{"formula": "W2InCuO8", "sg": "P2", "case": "neutral point defect W_i, vs. pure elements, 24 atoms/cell", "xc": "r2SCAN+rVV10", "formation energy [eV]": 3.9}
{"formula": "KCr4O8", "sg": "I4/m", "case": "Fe substituting for Cr, 12.5% Fe", "xc": "HSE", "remark": "doubtful: the run may have ended in a false, metastable or unconverged electronic or spin state", "net spin moment of the cell [μB]": 18, "largest spin moment on one atom [μB]": 2.408}
{"formula": "CdNbVO6", "sg": "Amm2", "xc": "SCAN", "remark": "doubtful", "hole mass (harmonic mean over directions) [m_e]": 2.194}
{"formula": "Sn4AgCo2", "sg": "R-3m", "case": "(0001) face, film thickness 9.0 Å", "xc": "r²SCAN", "mean distance to the nearest neighbour [Å]": 2.601, "distance between the film's outermost nuclei [Å]": 7.184, "shortest distance between two atoms [Å]": 2.576}
{"formula": "ordered RuGe0.2Si0.8", "sg": "P4/mmm", "xc": "N12", "density of states within about 0.2 eV of the Fermi level [states/eV per atom]": 0.114}
{"formula": "NbAlO4", "sg": "F-43m", "xc": "SCAN", "calculated widest gap near the Fermi level [eV]": 5.501, "calculated gap between filled and empty levels [eV]": 5.501}
{"formula": "B2 RuAl", "sg": "Pm-3m", "case": "Zr substituting for Al, 1 in 16", "xc": "GGA-PBEsol", "density of states within about 0.4 eV of the Fermi level [states/eV per atom]": 0.754}
{"formula": "BiHgBaK", "sg": "F-43m", "xc": "HSE", "remark": "doubtful: the k-points may have missed a band edge, or a crossing of bands", "calculated band gap [eV]": 1.2}
{"formula": "Cs3TeO3F3", "sg": "R3", "case": "point defect S_F, 1 out of 9", "xc": "r²SCAN", "remark": "doubtful", "calculated widest gap near the Fermi level [eV]": 1.971}
{"formula": "Pt4YCa3", "sg": "I4/mmm", "case": "neutral point defect V_Ca (8-fold site), vs. pure elements, 32 atoms/cell", "xc": "GGA-PBEsol", "remark": "doubtful", "formation energy [eV]": 3.3}
{"formula": "Cd3Zn4Te7", "sg": "P1", "case": "Bi substituting for Te (site 3 of 7), 1 in 14", "xc": "HSE", "remark": "doubtful", "substitution energy [eV]": 2.2}
{"formula": "Sn2Ag8Mg", "sg": "C2/m", "case": "(100) face, film thickness 14.6 Å", "xc": "HSE", "work function [eV]": 4.3}
{"formula": "rocksalt PbTe", "case": "(110) face, film thickness 6.8 Å", "xc": "r2SCAN+rVV10", "electron affinity [eV]": 4.5, "lab value": "PbTe (cubic, Fm-3m): electron affinity = 4.6 eV (298 K)"}
{"formula": "Sn2Zn2CaSr", "sg": "P3m1", "xc": "GGA-PBEsol", "lattice constant a [Å]": 4.656, "lattice constant c [Å]": 7.773}
{"formula": "ZnNi6Mn", "sg": "P-6m2", "case": "neutral point defect V_Ni (site 1 of 2), vs. pure elements, 24 atoms/cell", "xc": "r²SCAN", "formation energy [eV]": 1.6}
{"formula": "RuIr3", "sg": "Pm-3m", "case": "Fe substituting for Ir, 1 in 24", "xc": "r2SCAN+rVV10", "remark": "doubtful", "net spin moment of the cell [μB]": 2.88}
{"formula": "Ag5Sr", "sg": "F-43m", "case": "point defect Y_Sr, 1 out of 4", "xc": "r²SCAN", "substitution energy [eV]": 0.0}
{"formula": "ZnY4Se3", "sg": "Pm-3m", "case": "point defect Hg_Zn, 1 out of 4", "xc": "vdW-DF-cx", "calculated gap between filled and empty levels [eV]": 0.000}
{"formula": "VTi2WC4", "sg": "R3m", "case": "(11-20) face, film thickness 7.5 Å", "xc": "r²SCAN", "work function [eV]": 4.0}
{"formula": "D022 Ni3Ta", "xc": "HSE", "remark": "doubtful: it includes the strain energy of another functional's geometry", "formation energy [eV/atom]": -0.3}
{"formula": "chalcopyrite MgSiP2", "case": "point defect Re_Si, 1 out of 8", "xc": "GGA-PBEsol", "remark": "doubtful", "calculated widest gap near the Fermi level [eV]": 0.636, "lab value": "undoped MgSiP2 (chalcopyrite, I-42d): band gap = 2.34 eV (UV-vis-NIR transmittance)"}
{"formula": "MoCoNi2", "sg": "I4/mmm", "xc": "GGA-PBEsol", "density of states within about 0.4 eV of the Fermi level [states/eV per atom]": 1.087}
{"formula": "KEuPdO3", "sg": "C2/m", "case": "Pb substituting for Eu, 1 in 6", "xc": "GGA-PBEsol", "substitution energy [eV]": 5.3}
{"formula": "CrTaN", "sg": "P31m", "case": "point defect S_N (site 2 of 2), 1 out of 9", "xc": "r²SCAN", "density of states within about 0.4 eV of the Fermi level [states/eV per atom]": 0.653}